First-principles data

MnFe2NiGe2 [P-3m1] was studied in DFT (r2SCAN), where its maximum atomic magnetic moment μ_max equals 3.23 Bohr magnetons, its saturation magnetization equals 1.10 T, its abs(P(E_F)) equals 6 % and its min(E_non-FM) − E_FM equals 19 meV per magnetic atom. Ca3MoO5 [C2/m] was studied in hybrid DFT (HSE06), where its E_form equals -2.65 eV atom⁻¹. Within r2SCAN+rVV10, Cs10CrAs14O4I2 [P1] is found to have a calculated VBM–CBM gap of 0.71 eV. rhombohedral Ti₂VCN₂ [R3m] was studied in DFT (r2SCAN), where its mass density equals 5.50 g cm⁻³, its energy above the convex hull of competing phases equals 108 meV atom⁻¹, its cohesive energy of the solid equals 6.59 eV atom⁻¹ and its D(E_F) equals 0.48 per eV per atom. monoclinic YScZrO₅ [P2₁/c] was studied in DFT (r2SCAN), where its E_form equals -3.82 eV atom⁻¹. tetragonal SrYCuFeO₅ [P4mm] (couplings: orders-hse06, transition: Néel, kelvin: 300) was studied in UppASD on a fit to orders in HSE06, where its highest magnon frequency at 300 K equals 76.0 THz, its spectral width of the highest-frequency magnon peak at 300 K equals 4.0 THz and its Néel point adopted for the spin-dynamics calculation equals 686 K. Within DFT (r2SCAN), trigonal Mg₂Ga₂O₃ [P3̄m1] is found to have an E_form of -1.97 eV atom⁻¹. trigonal ScGaTe₂Se [P3̄m1] was studied in r2SCAN+rVV10, where its mass density equals 5.11 g cm⁻³, its energy above the convex hull of competing phases equals 64 meV atom⁻¹ and its cohesive energy of the solid equals 4.02 eV atom⁻¹. Within r2SCAN+rVV10, rhombohedral LaBiO₂ [R3̄m] is found to have a mass density of 7.80 g cm⁻³, an energy above the convex hull of competing phases of 54 meV atom⁻¹, a cohesive energy of the solid of 5.70 eV atom⁻¹ and a D(E_F) of 0.05 per eV per atom. Within DFT (r2SCAN), monoclinic FePd(112̄) [P2₁/m] is found to have a surface energy per unit area of 1.76 J/m². Within DFT (r2SCAN), orthorhombic NaSrNbVO₆ [Fdd2] is found to have an average volume per atom of 11.9 Å^3/atom. orthorhombic LiZn₂CoMn₂O₈ [P2₁2₁2₁] was studied in r2SCAN+U, where its shear modulus G equals 74 GPa and its elastic modulus equals 194 GPa. Gd2PdAuSe5 [P-4m2] was studied in r2SCAN+rVV10, where its E_form equals -1.22 eV atom⁻¹. ZrNiAl-type ScRuSi was studied in DFT (r2SCAN), where its mass density equals 6.28 g cm⁻³, its energy above the convex hull of competing phases equals -89 meV atom⁻¹, its cohesive energy of the solid equals 5.97 eV atom⁻¹ and its D(E_F) equals 0.21 per eV per atom. Ge3Sb4 [P-43m] was studied in r2SCAN+rVV10, where its E_form equals 0.12 eV atom⁻¹. trigonal CaAs₂O₆ [P3̄1m] was studied in hybrid DFT (HSE06), where its calculated VBM–CBM gap equals 5.78 eV. Within r2SCAN+U, Ba2GaF7 [C2/c] (no spin) is found to have a mass density of 5.12 g cm⁻³. Within DFT (r2SCAN), CoBe2 [I4/mmm] is found to have an E_form of -0.19 eV atom⁻¹. Within r2SCAN+rVV10, orthorhombic CoRhBi [Cmcm] is found to have a mass density of 11.74 g cm⁻³, an energy above the convex hull of competing phases of 273 meV atom⁻¹, a cohesive energy of the solid of 4.31 eV atom⁻¹ and a D(E_F) of 0.58 per eV per atom. cubic Ta₆AlBi [F4₁32] was studied in DFT (r2SCAN), where its shear modulus G equals 48 GPa and its elastic modulus equals 131 GPa. P2O5 [P21/m] was studied in r2SCAN+rVV10, where its average volume per atom equals 11.7 Å^3/atom. In the lab, P2O5 (Pnma) shows a volume of 11.69 Å³/atom (diffraction). orthorhombic MnFeGeO₄ [Pnma] was studied in r2SCAN+U+rVV10, where its shear modulus G equals 44.5 GPa and its elastic modulus equals 120 GPa. rocksalt RbI was studied in DFT (r2SCAN), where its E_form equals -1.73 eV atom⁻¹. When RbI (Fm-3m) is measured, the formation enthalpy is -334 kJ/mol (cubic, 298 K). rhombohedral MnSnO₃(112̄0) [R3c] was studied in r2SCAN+U, where its surface energy per unit area equals 1.53 J/m². orthorhombic Mg₅CoFe₁₂O₂₄ [Imm2] was studied in r2SCAN+U, where its maximum atomic magnetic moment μ_max equals 4.03 Bohr magnetons, its saturation magnetization equals 0.00 T and its min(E_non-FM) − E_FM equals -23 meV per magnetic atom. monoclinic Bi₂GeSe₅ [P2₁/c] was studied in DFT (r2SCAN), where its mass density equals 5.91 g cm⁻³, its energy above the convex hull of competing phases equals 2 meV atom⁻¹ and its cohesive energy of the solid equals 3.02 eV atom⁻¹. Na3CdBiO [Cmcm] was studied in r2SCAN+rVV10, where its mass density equals 5.18 g cm⁻³, its energy above the convex hull of competing phases equals 48 meV atom⁻¹ and its D(E_F) equals 0.01 per eV per atom. cubic TiIrBe₂ [Fm3̄m] was studied in DFT (r2SCAN), where its K_0 equals 202 GPa. cubic RuIr₃ [Pm3̄m] was studied in DFT (r2SCAN), where its average volume per atom equals 14.0 Å^3/atom. Within r2SCAN+rVV10, InNbTe3 [P-1] (remark: the magnetic order is undecided) is found to have a maximum atomic magnetic moment μ_max of 0.16 Bohr magnetons, a saturation magnetization of 0.00 T, an abs(P(E_F)) of 2 % and a min(E_non-FM) − E_FM of 0.0 meV per magnetic atom. trigonal Zn₃NiTe₅ [P3] (no spin) was studied in r2SCAN+rVV10, where its average volume per atom equals 26.6 Å^3/atom. Within DFT (r2SCAN), triclinic IrZn₄C₃ [P1] is found to have a magnetic moment of 0.00 μB/atom.